Simulation summary

crystal  space group  system  method  result  experiment
tetragonal ScSbO4  I41/amd  -  GGA-PBEsol  single-crystal elastic constant C13 109.1 GPa; single-crystal elastic constant C33 304.1 GPa; single-crystal elastic constant C44 56.67 GPa; Poisson's ratio from the Hill-averaged bulk and shear moduli 0.390; polycrystalline longitudinal sound velocity 6.325 km s⁻¹; isotropic aggregate VS 2.691 km s⁻¹  -
Mg5ZnSe6  P4/mmm  -  r²SCAN  single-crystal elastic constant C13 39.90 GPa; single-crystal elastic constant C33 124.6 GPa; single-crystal elastic constant C44 48.47 GPa  -
CaZn3O4  I-42m  -  GGA-PBEsol  single-crystal elastic constant C13 115.6 GPa; single-crystal elastic constant C33 130.5 GPa; single-crystal elastic constant C44 48.16 GPa; Poisson's ratio from the Hill-averaged bulk and shear moduli 0.392; polycrystalline longitudinal sound velocity 5.826 km s⁻¹; isotropic aggregate VS 2.456 km s⁻¹  -
tetragonal PtGeSeTe  P4/mmm  -  GGA-PBEsol  single-crystal elastic constant C13 27.46 GPa; single-crystal elastic constant C33 210.4 GPa; single-crystal elastic constant C44 23.19 GPa; Poisson's ratio from the Hill-averaged bulk and shear moduli 0.303; polycrystalline longitudinal sound velocity 4.093 km s⁻¹; isotropic aggregate VS 2.174 km s⁻¹  -
epsilon-HfH2  I4/mmm  -  GGA-PBEsol  single-crystal elastic constant C13 127.5 GPa; single-crystal elastic constant C33 181.0 GPa; single-crystal elastic constant C44 41.45 GPa; Poisson's ratio from the Hill-averaged bulk and shear moduli 0.397; polycrystalline longitudinal sound velocity 4.150 km s⁻¹; isotropic aggregate VS 1.715 km s⁻¹  -
tetragonal WNbC2  P4/mmm  -  GGA-PBEsol  single-crystal elastic constant C13 149.5 GPa; single-crystal elastic constant C33 782.6 GPa; single-crystal elastic constant C44 163.2 GPa; Poisson's ratio from the Hill-averaged bulk and shear moduli 0.258; polycrystalline longitudinal sound velocity 7.313 km s⁻¹; isotropic aggregate VS 4.178 km s⁻¹  -
tetragonal Sr2PbTiO6  P4/mmm  -  GGA-PBEsol  single-crystal elastic constant C13 84.12 GPa; single-crystal elastic constant C33 276.4 GPa; single-crystal elastic constant C44 70.51 GPa  -
CdCuO2  P-4m2  -  GGA-PBE  single-crystal elastic constant C13 73.41 GPa; single-crystal elastic constant C33 108.9 GPa; single-crystal elastic constant C44 21.29 GPa; Poisson's ratio from the Hill-averaged bulk and shear moduli 0.368; polycrystalline longitudinal sound velocity 4.893 km s⁻¹; isotropic aggregate VS 2.238 km s⁻¹  -
ScIn2GaO6  R3  -  r2SCAN+D3(BJ)  single-crystal elastic constant C13 126.2 GPa; single-crystal elastic constant C33 262.5 GPa; single-crystal elastic constant C44 74.94 GPa; Poisson's ratio from the Hill-averaged bulk and shear moduli 0.321; polycrystalline longitudinal sound velocity 6.860 km s⁻¹; isotropic aggregate VS 3.519 km s⁻¹  -
rhombohedral ordered Sn0.5Si2.5N4  R-3m  -  GFN1-xTB (tight binding)  single-crystal elastic constant C13 119.0 GPa; single-crystal elastic constant C33 499.2 GPa; single-crystal elastic constant C44 172.0 GPa; Poisson's ratio from the Hill-averaged bulk and shear moduli 0.199; Vickers hardness (empirical model) 26.21 GPa; polycrystalline longitudinal sound velocity 9.860 km s⁻¹  -
SI2  P42/mnm  on the lattice of SeI2  r2SCAN+D3(BJ)  single-crystal elastic constant C13 0.03 GPa; single-crystal elastic constant C33 51.31 GPa; single-crystal elastic constant C44 0.97 GPa; Poisson's ratio from the Hill-averaged bulk and shear moduli 0.275  -
SnSiC2  P63mc  -  PBE+D3(BJ)  single-crystal elastic constant C13 51.50 GPa; single-crystal elastic constant C33 403.3 GPa; single-crystal elastic constant C44 94.31 GPa  -
SnCdF4  R-3m  -  GGA-PBEsol  single-crystal elastic constant C13 80.90 GPa; single-crystal elastic constant C33 136.2 GPa; single-crystal elastic constant C44 33.64 GPa; Poisson's ratio from the Hill-averaged bulk and shear moduli 0.393; polycrystalline longitudinal sound velocity 4.627 km s⁻¹; isotropic aggregate VS 1.944 km s⁻¹  -
rhombohedral BAlAsSb  R3m  -  PBE+D3  single-crystal elastic constant C13 31.51 GPa; single-crystal elastic constant C33 189.4 GPa; single-crystal elastic constant C44 45.91 GPa; Poisson's ratio from the Hill-averaged bulk and shear moduli 0.212; Vickers hardness (empirical model) 8.330 GPa; polycrystalline longitudinal sound velocity 5.704 km s⁻¹  -
hexagonal NbC  P63/mmc  -  GGA-PBEsol  single-crystal elastic constant C13 191.0 GPa; single-crystal elastic constant C33 613.9 GPa; single-crystal elastic constant C44 126.1 GPa; Poisson's ratio from the Hill-averaged bulk and shear moduli 0.277; polycrystalline longitudinal sound velocity 8.119 km s⁻¹; isotropic aggregate VS 4.511 km s⁻¹  NbC (cubic, Fm-3m): Poisson's ratio 0.22 (293 K)
trigonal Se  P3121  -  PBE+D3(BJ)  single-crystal elastic constant C13 26.79 GPa; single-crystal elastic constant C33 98.57 GPa; single-crystal elastic constant C44 37.20 GPa; Poisson's ratio from the Hill-averaged bulk and shear moduli 0.220  C13 25.2 GPa (trigonal, single crystal, 298 K), C33 83.6 GPa (single crystal), C44 14.9 GPa (hexagonal, single crystal, 300 K), Poisson's ratio 0.27
wurtzite GaP  P63mc  -  GGA-PBE  single-crystal elastic constant C13 30.16 GPa; single-crystal elastic constant C33 174.2 GPa; single-crystal elastic constant C44 41.64 GPa; Poisson's ratio from the Hill-averaged bulk and shear moduli 0.229; Vickers hardness (empirical model) 7.637 GPa; polycrystalline longitudinal sound velocity 5.995 km s⁻¹  GaP (F-43m): Poisson's ratio 0.244 (isotropic average of measured elastic constants), Knoop hardness 945 kgf/mm² (300 K), longitudinal speed of sound 6.32 km/s (298 K)
rhombohedral Pb2CGe  R3m  -  WC  single-crystal elastic constant C13 35.73 GPa; single-crystal elastic constant C33 96.95 GPa; single-crystal elastic constant C44 18.44 GPa  -
ZnSiN2  P3m1  -  GGA-PBE  single-crystal elastic constant C13 76.82 GPa; single-crystal elastic constant C33 367.4 GPa; single-crystal elastic constant C44 72.17 GPa; Poisson's ratio from the Hill-averaged bulk and shear moduli 0.268; polycrystalline longitudinal sound velocity 7.849 km s⁻¹; isotropic aggregate VS 4.420 km s⁻¹  -
rhombohedral ScAlO3  R3c  -  GGA-PBEsol  single-crystal elastic constant C13 99.48 GPa; single-crystal elastic constant C33 251.0 GPa; single-crystal elastic constant C44 104.1 GPa; Poisson's ratio from the Hill-averaged bulk and shear moduli 0.269; polycrystalline longitudinal sound velocity 8.950 km s⁻¹; isotropic aggregate VS 5.029 km s⁻¹  ScAlO3 (perovskite, Pnma): longitudinal speed of sound 10.08 km/s (isotropic aggregate), transverse speed of sound 5.72 km/s (isotropic aggregate)
trigonal LuYO3  P3m1  -  GGA-PBEsol  single-crystal elastic constant C13 105.1 GPa; single-crystal elastic constant C33 191.0 GPa; single-crystal elastic constant C44 89.30 GPa; Poisson's ratio from the Hill-averaged bulk and shear moduli 0.356; polycrystalline longitudinal sound velocity 5.262 km s⁻¹; isotropic aggregate VS 2.486 km s⁻¹  -
trigonal InGa5P3As3  P3m1  -  GGA-PBE  single-crystal elastic constant C13 30.11 GPa; single-crystal elastic constant C33 138.9 GPa; single-crystal elastic constant C44 36.67 GPa  -
hexagonal KSr2AsI2  P-6m2  -  GGA-PBE  single-crystal elastic constant C13 9.15 GPa; single-crystal elastic constant C33 45.58 GPa; single-crystal elastic constant C44 11.04 GPa  -
hexagonal WRu  P-6m2  -  vdW-DF-C09  single-crystal elastic constant C13 191.8 GPa; single-crystal elastic constant C33 628.9 GPa; single-crystal elastic constant C44 119.0 GPa; Poisson's ratio from the Hill-averaged bulk and shear moduli 0.325; polycrystalline longitudinal sound velocity 5.597 km s⁻¹; isotropic aggregate VS 2.848 km s⁻¹  -
trigonal ZrSn3S8  P-3m1  -  rVV10  single-crystal elastic constant C13 14.84 GPa; single-crystal elastic constant C33 35.08 GPa; single-crystal elastic constant C44 9.75 GPa; Poisson's ratio from the Hill-averaged bulk and shear moduli 0.256  -
trigonal Ga5AlPAs5  P3m1  -  GGA-PBE  single-crystal elastic constant C13 25.57 GPa; single-crystal elastic constant C33 145.6 GPa; single-crystal elastic constant C44 33.91 GPa  -
InAuSb2  P-4m2  -  r²SCAN  single-crystal elastic constant C13 48.72 GPa; single-crystal elastic constant C33 58.94 GPa; single-crystal elastic constant C44 8.76 GPa; Poisson's ratio from the Hill-averaged bulk and shear moduli 0.427; polycrystalline longitudinal sound velocity 2.970 km s⁻¹; isotropic aggregate VS 1.062 km s⁻¹  -